Calculated properties

Within HSE, monoclinic BaCaFeF7 (space group P21/c, #14) is found to have a maximum absolute site-projected moment within Fe spheres of 4.08 μB and a maximum absolute site-projected moment within F spheres of 0.11 μB. Within r²SCAN, orthorhombic Np (space group Pnma, #62) is found to have a bulk modulus B0 of 157 GPa. Measurements on Np (Pnma) find a bulk modulus of 119 GPa (polycrystal, 298 K, From ultrasonic speeds). Tm2CBrCl (space group P3m1) was studied in r2SCAN+rVV10, where its electron effective mass equals 0.48 mₑ. Within r²SCAN, monoclinic Pd5Au5Zn2 (space group C2/m, #12) is found to have a Drude plasma frequency of 5.77 eV, a r.m.s. Fermi speed of 8.17 ×10⁵ m/s, a figure of merit ρ0λ of 12.6 ×10⁻¹⁶ Ω m², a minimum plasma energy ħω_p of 5.58 eV, a ħω_p (max) of 6.04 eV and an electrical resistivity times electron mean free path (ρ·λ) for transport along the best axis of 11.4 ×10⁻¹⁶ Ω m². orthorhombic MgCu5Ga7 (space group Imm2, #44) was studied in r²SCAN, where its lightness (L*) equals 90, its colour parameter a* equals 0.00, its colour coordinate b* equals 1 and its CIELAB chroma equals 1. Within r²SCAN, the 57Fe Mössbauer spectrum of Li4Mn3Fe3Te2O16 (space group Cm) is found to have a ⟨δ⟩ relative to α-Fe of 0.65 mm/s. Within r²SCAN, rhombohedral Ba2CaBiO6 (space group R-3, #148) is found to have a mean O spin magnetic moment including the spin polarization it induces of 0.17 μB. hexagonal Zr2Se (space group P63/mmc, #194) was studied in HSE, where its calculated band gap equals 0.0 eV. Within r2SCAN + spin-orbit coupling, monoclinic C9H9N3O5 (space group P21, #4) is found to have a valence-band spin splitting of 0.00 meV and a CB spin splitting of 0.00 meV. Within r²SCAN, rhombohedral Ba2Pd6InP (space group R-3m, #166) is found to have a stiffness matrix element C11 of 123 GPa, a stiffness matrix element C12 of 63.5 GPa, a stiffness matrix element C13 of 68.5 GPa, a stiffness matrix element C33 of 98.9 GPa, a stiffness matrix element C44 of 20.4 GPa and a stiffness matrix element C14 of -9.3 GPa. Na2CaPd2O6 (space group C2/m) was studied in r²SCAN, where its hole eff. mass (10° from a) equals 1.2 mₑ, its hole effective mass along b equals 2.2 mₑ and its hole effective mass at 10° from the c* axis equals 6.4 mₑ. tetragonal CrNi14Si (space group P4/mmm, #123) was studied in r²SCAN, where its net magnetization equals 0.33 T and its spin polarisation at the Fermi level equals -73 %. Within r2SCAN+U, triclinic Al9CrO12(BO3)2 (space group P1, #1) is found to have a stiffness matrix element C11 of 339 GPa, a stiffness matrix element C12 of 132 GPa, a stiffness matrix element C13 of 111 GPa, a stiffness matrix element C22 of 262 GPa, a stiffness matrix element C23 of 124 GPa and a stiffness matrix element C33 of 237 GPa. Within r2SCAN+rVV10, cubic Rb3SbSe3 (space group P213, #198) is found to have a mean atomic volume of 37 Å^3/atom. When it is measured, the volume is 37.37 Å³/atom (diffraction). Within r²SCAN, cubic La12Co6Sb (space group Im-3, #204) is found to have a dNN(Co–Co) of 2.27 angstrom, a shortest La–Co bond length of 2.77 angstrom and a shortest La–Sb bond length of 3.74 angstrom. cubic TaMnRuIr (space group F-43m, #216) was studied in r²SCAN, where its Drude plasma frequency equals 3.03 eV, its r.m.s. Fermi speed equals 6.61 ×10⁵ m/s, its figure of merit ρ0λ equals 37.1 ×10⁻¹⁶ Ω m² and its spin polarization P of the electric current equals 7 %. monoclinic KBeScF6 (space group P21/m, #11) was studied in r²SCAN, where its mean atomic volume equals 12 Å^3/atom. Within r²SCAN, orthorhombic LuThPd2 (space group Amm2, #38) is found to have a size of the Th NMR quadrupolar coupling CQ of 1132 MHz and a highest pure quadrupole resonance frequency of thorium of 323 MHz. rhombohedral Ba4AuSb2 (space group R-3m, #166) was studied in r2SCAN+rVV10, where its optical dielectric constant (real part, 633 nm) equals 10 and its imaginary part of the dielectric function at 633 nm equals 6.4. monoclinic Ba2PbNpO6 (space group C2/m, #12) was studied in r²SCAN, where its heat of formation equals -2.8 eV atom⁻¹. tetragonal CaMn2Ge2 (space group I4/mmm, #139) was studied in r²SCAN, where its N_3d(EF) of Ca in states/(eV·Ca atom) equals 0.12, its N_3d(EF) of Mn in states/(eV·Mn atom) equals 0.34, its N_4s(EF) of Ge in states/(eV·Ge atom) equals 0.016 and its N_4p(EF) of Ge in states/(eV·Ge atom) equals 0.13. Within HSE, K6HgO2 (space group P-31m) is found to have a calculated band gap of 0.0 eV. tetragonal CsNa2Pb2Br7 (space group I4/mmm, #139) was studied in r2SCAN shifted to the HSE06 gap + spin-orbit coupling, where its n∞ equals 2.14, its optical dielectric constant equals 4.58, its real refractive index (589 nm) equals 2.39, its birefringence Δn at long wavelengths equals 0.111, its birefringence (λ = 589 nm) equals 0.190 and its direct absorption onset at α = 1 μm⁻¹ equals 1.62 eV. Within r²SCAN, cubic BaPt4Sn12 (space group Im-3, #204) is found to have a principal EFG component Vzz at the Ba site of 0.00 ×10²¹ V/m², a principal EFG component Vzz at the Sn site of 11.7 ×10²¹ V/m² and a quadrupole asymmetry parameter for tin of 0.62. Within r2SCAN+rVV10, monoclinic AgTa4S8 (space group Pm, #6) is found to have a mean atomic volume of 20 Å^3/atom. Within r²SCAN, Ti2Ga (space group P63/mmc) is found to have a modulus of rigidity of 71.2 GPa, a Young's modulus of 178 GPa, a transverse contraction ratio of 0.25, a calculated density of 5.68 g/cc, a hydrostatic bulk modulus of 118 GPa and a universal elastic anisotropy index of 0.13. Within r²SCAN, hexagonal YAu5 (space group P-62m, #189) is found to have a reflectance at 450 nm of 38 %, a reflectance at 550 nm of 53 %, a reflectance at 633 nm of 56 % and a reflectance at 650 nm of 57 %. orthorhombic YMnFeO5 (space group Pbam, #55) was studied in r2SCAN+U, where its Y 4d PDOS per atom integrated over occupied states equals 1.1, its centroid of the occupied Y 4d PDOS (E_VBM = 0) equals -3.58 eV, its Mn 3d PDOS per atom integrated over occupied states equals 4.8, its centroid of the occupied Mn 3d PDOS (E_VBM = 0) equals -4.57 eV, its Fe 3d PDOS per atom integrated over occupied states equals 5.7 and its centroid of the occupied Fe 3d PDOS (E_VBM = 0) equals -5.96 eV. tetragonal La2RuPt3Ge4 (space group P-4m2, #115) was studied in r²SCAN, where its Pt 5d PDOS per atom integrated over occupied states equals 8.9, its barycentre of the filled part of the Pt 5d band referenced to the Fermi energy equals -4.14 eV, its Ge 4s PDOS per atom integrated over occupied states equals 1.4, its barycentre of the filled part of the Ge 4s band referenced to the Fermi energy equals -9.23 eV, its Ge 4p PDOS per atom integrated over occupied states equals 2.7 and its barycentre of the filled part of the Ge 4p band referenced to the Fermi energy equals -3.81 eV. Within r2SCAN+U, orthorhombic NiPO4 (space group Pna21, #33) is found to have a shortest P–O bond length of 1.54 angstrom and a shortest Ni–O bond length of 1.83 angstrom. cubic RhGaGe (space group F-43m, #216) was studied in r²SCAN, where its heat of formation equals -0.4 eV atom⁻¹. BaCuCoF6 (space group C2) was studied in r2SCAN+U, where its stiffness matrix element C11 equals 89.7 GPa, its stiffness matrix element C12 equals 44.6 GPa, its stiffness matrix element C13 equals 51.9 GPa, its stiffness matrix element C22 equals 95.4 GPa, its stiffness matrix element C23 equals 47.5 GPa and its stiffness matrix element C33 equals 80.7 GPa.